Simulation summary

| compound | space group | system | method | remark | calculated VBM–CBM gap [eV] | experimental value |
|---|---|---|---|---|---|---|
| BaCaHf2O6 | Amm2 | - | PBE0 | - | 6.09 | - |
| MnSnTa2O8 | C2/m | +0.8% (100) biaxial strain | DFT (PBE) | - | 1.19 | - |
| 51R-SiC | R3m | - | GFN1-xTB (tight binding) | - | 2.27 | SiC (4H polytype, P63mc): band gap = 3.26 eV |
| In3GaAl2N6 | Cm | -1% (100) biaxial strain | PBE+D3 | - | 0.84 | - |
| ordered Mg0.75Cd0.25O | Pm-3m | ε_biax = +2% in the (001) plane, all other strains zero | DFT-LDA | - | 0.87 | - |
| NiBi2Te4 | - | isolated sheet | hybrid DFT (HSE06) | - | 0.00 | - |
| GaAlN2 | P3m1 | - | DFT-LDA | - | 2.92 | - |
| Co2PtSi6 | I4/mmm | - | revPBE | - | 0.00 | - |
| InSb3Se6 | - | sheet | HSE06@PBE | - | 1.01 | - |
| Sr2HfPbO6 | Fm-3m | - | HSE06@PBE | - | 4.30 | - |
| CdMnSe2 | Cm | +2.25% uniaxial strain along [001], other dimensions held | PBE0 | - | 2.79 | - |
| GaAl4P4As | R3m | at 8 GPa | DFT (r2SCAN) | - | 1.57 | - |
| ordered Ge0.5Si2.5N4 | Pm | under uniaxial strain of -1% in the [100] direction | HSE06@PBE | - | 5.42 | - |
| ordered Cd0.5Hg0.5Se | P3m1 | under uniaxial strain of +2.4% in the [1-100] direction | DFT (r2SCAN) | doubtful: so small a gap may close between the k-points | 0.03 | - |
| HfSiO4 | P63mc | keeping the GeSiO4 lattice | HSE06@PBE | - | 6.60 | unstrained HfSiO4 (amorphous): band gap = 6.0 eV |
| AuCoSn8 | C222 | - | optB88-vdW | - | 0.00 | - |
| 1T-HfS2 | P-3m1 | - | DFT-LDA | - | 0.68 | band gap = 1.96 eV (n-type) |
| ordered Ga0.5Al1.5O3 | R3 | - | HSE06@PBE | - | 6.32 | Ga0.5Al1.5O3 (alloy, R-3c): band gap = 7.88 eV (film, XPS energy-loss onset) |
| MoSTe | P3m1 | +2% (0001) biaxial strain | hybrid DFT (HSE06) | doubtful: the step to a band edge, which was taken from another method's bands, may not hold here | 0.00 | - |
| 2H-WSe2 | P63/mmc | - | DFT-LDA | - | 0.83 | band gap = 1.2 eV (n-type) |
| rhombohedral FeF3 | R-3c | - | r2SCANh | - | 4.43 | - |
| SnPbS2 | R-3m | - | HSEsol | doubtful: the step to a band edge, which was taken from another method's bands, may not hold here | 0.00 | SnPbS2 (Pnma): optical gap = 1.05 eV |
| LiAgSe | F-43m | - | DFT (PBE) | - | 0.26 | - |
| TiNbAlC | P-3m1 | P-3m1 ordering, 0% unlike pairs | DFT (PBEsol) | - | 0.00 | - |
| RuCoNi2 | Cc | ε = +2.4% along [100], all other strain components zero | DFT (PBE) | - | 0.00 | - |
| alpha-Ge3N4 | - | - | HSE06@PBE | - | 3.39 | - |
| BaCa2PAs | P4mm | ε_biax = +1.6% in the (100) plane, all other strains zero | PBE+D3 | - | 1.55 | - |
| RuCoNiSi6 | Imm2 | P = 4 GPa | DFT (PBEsol) | - | 0.00 | - |
| NiPt3GeSi3 | Pm | -3.6% (010) biaxial strain | DFT (PBE) | - | 0.00 | - |
| Se | P3121 | ε_biax = +2% in the (0001) plane, all other strains zero | hybrid DFT (HSE06) | - | 1.23 | unstrained Se (grey (trigonal), P3121): band gap = 1.8 eV |
| IrCo2 | I4/mcm | - | revPBE | - | 0.00 | - |
| BiBr3 | P6322 | - | HSE06@PBE | - | 2.56 | - |